{"compound": "Y4Ag", "space_group": "I4/m, tetragonal", "system": "neutral silver self-interstitial, 25-site supercell", "method": "r2SCAN+SOC", "density of states within about 0.4 eV of the Fermi energy [states/eV per atom]": 1.250}
{"compound": "NaLuO2", "space_group": "R-3m, rhombohedral", "method": "HSE06", "cell length a [Å]": 3.330, "lattice constant c [Å]": 16.53, "density ρ [g/cm³]": 7.219, "mean NN distance [Å]": 2.307, "smallest interatomic separation [Å]": 2.243, "experimental value": "a = 3.334, c = 16.549 Å (powder XRD)"}
{"compound": "Ba3YSb2O9", "space_group": "P-3m1, trigonal", "method": "r²SCAN", "density of states within about 0.4 eV of the Fermi energy [states/eV per atom]": 0.081}
{"compound": "Hf4AuGaN2", "space_group": "P-6m2, hexagonal", "method": "HSE06", "density of states within about 0.2 eV of the Fermi energy [states/eV per atom]": 0.260}